First-principles data

When Sc$_{5}$Si$_{2}$Sb$_{2}$ in Cmce, no. 64 is calculated with r2SCAN, from the Fermi surface, the ⟨ħω_p⟩ is 1.89 eV. We ran r2SCAN+U on CrZr$_{2}$O$_{6}$ in P-1, no. 2 and found that its MFP above which phonons contribute half of κ$_{L}$ at 300 K from the Boltzmann transport equation with r²SCAN+U is 18.9 nm and its four-phonon scattering fraction for heat-carrying modes at 300 K from the Boltzmann transport equation with r2SCAN+U is 2.5 %. When Ta$_{3}$C$_{2}$ in R-3m, no. 166 is calculated with r2SCAN meta-GGA, the net spin moment is 0.00 μ_B/atom. We ran r2SCAN+rVV10 on the (010) surface plane of Ca$_{5}$Al$_{2}$As$_{6}$ in Pbam, no. 55 and found that its surface energy γ is 1.00 J m⁻². We ran r2SCAN meta-GGA on the (010) surface plane of TiWTc in Cmcm, no. 63 and found that its surface energy γ is 2.89 J m⁻². When Y$_{2}$SeO$_{6}$ in P2$_{1}$2$_{1}$2$_{1}$, no. 19 is calculated with r2SCAN meta-GGA, the volume is 12.3 A^3/atom. When the (101) surface plane of Ga$_{4}$SnSb$_{2}$S in I-42m, no. 121 is calculated with r2SCAN+rVV10, the surface energy γ is 0.69 J m⁻². When Cs$_{3}$Cd$_{7}$ in Cmmm, no. 65 is calculated with phonons alone in r2SCAN, at 300 K, the electron mean free path λ at 300 K (r2SCAN, with any SOC correction) is 1.9 nm and the resistivity due to phonon scattering at 300 K, calculated with the r2SCAN functional and any correction for spin-orbit interaction is 192.36 micro-ohm cm. We ran r2SCAN meta-GGA on Mo$_{2}$InN in P6$_{3}$/mmc, no. 194 and found that its compression modulus is 131 GPa. We ran Ziman's formula (on r2SCAN's electron-phonon coupling, with PBEsol's spin-orbit correction) on CaAu$_{2}$ in Imma, no. 74 and found that its d ln ρ$_{e}$-ph/dT at T = 300 K (r2SCAN, SOC-corrected where applicable) is 0.341 % per K. We ran r2SCAN meta-GGA on the (110) surface of TiV2Cr in Immm and found that its electron work function is 4.02 eV. When NbPt2 in Immm is calculated with Eliashberg theory (on r2SCAN's linear response, with PBEsol's spin-orbit correction), the linear specific heat coefficient γ$_{el}$ (r2SCAN, incl. any SOC correction) is 5.42 mJ/(mol K²), the superconducting transition temperature from anisotropic Eliashberg theory in r2SCAN, including any correction for spin-orbit coupling is 0.8 K, the λ$_{ep}$ is 0.44, the isotropic Eliashberg T$_{c}$ (r2SCAN, SOC-corrected where applicable) is 0.6 K, the clean-limit London penetration depth (r2SCAN, with any spin-orbit correction) is 39 nm and the ξ$_{clean}$ (r²SCAN, incl. spin-orbit coupling correction, if any) is 1021 nm. When Hf$_{4}$NbN$_{4}$ in I4/m, no. 87 is calculated with r2SCAN meta-GGA, the formation energy per atom is -1.66 eV/atom. We ran G₀W₀@r2SCAN on Mg3Au2 in I4/mmm and found that its hot-electron lifetime at 2 eV (G0W0) is 9.7 fs, its inelastic mean free path of electrons at 2 eV from one-shot GW is 11.8 nm, its inelastic mean free path of electrons at 5 eV from one-shot GW is 2.9 nm, its G0W0 quasiparticle lifetime of holes 2 eV below the Fermi level is 8.1 fs and its inelastic mean free path (IMFP) of 2 eV holes from G₀W₀ is 8.9 nm. When LiZn2GaS4 in I-42m is calculated with r2SCAN's bands fitted to HSE06's (with spin-orbit coupling), the input bandgap (HSE06+SOC) is 3.73 eV. When cobalt arsenic sulfide (CoAsS) in Pmn2$_{1}$, no. 31 (gap: HSE06) is calculated with Meep, on r2SCAN with the gap of HSE06, the mask-induced best-focus difference between two pitches is 7.9 nm and the dense-line contrast of the mask is 92.4 %. We ran an optimally tuned hybrid (PBE-based, with a spin-orbit correction) on CdAs2O6 in P-31m and found that its calculated E$_{g}$^dir − E$_{g}$ (optimally tuned hybrid) is 0.44 eV. When Ca$_{2}$In$_{3}$Sn$_{3}$ in R-3m, no. 166 is calculated with phonons alone in r2SCAN, at 300 K, the electron mean free path λ at 300 K (r2SCAN) is 5.8 nm. When Gd$_{3}$YV$_{4}$O$_{16}$ in C222, no. 21 is calculated with r2SCAN meta-GGA, the volume is 13.6 A^3/atom. We ran r2SCANh on rhombohedral sodium niobium oxide in R3c, no. 161 and found that its volume is 11.9 A^3/atom. When it is measured, the volume is 11.93 Å³/atom (84 K, diffraction). When MnPtZn$_{2}$ in Pmmn, no. 59 is calculated with r2SCAN+DMFT at 600 K with a fixed double counting, paramagnetic, with an assumed rate for phonons, the ρ(T = 600 K) calculated within DMFT is 154 micro-ohm cm and the thermopower S (DMFT, PM phase, 600 K) is 13 μV/K. When Ba5LaO6 in C2/m is calculated with r2SCAN meta-GGA, the shear modulus G is 40 GPa and the Young's modulus is 103 GPa. We ran r2SCAN meta-GGA on the (110) surface of KAu3Cd2 in Cmcm and found that its electron work function is 3.67 eV. When SrSi6N8 in Imm2 is calculated with r2SCAN meta-GGA, the static dielectric constant ε$_{0}$ is 12.8.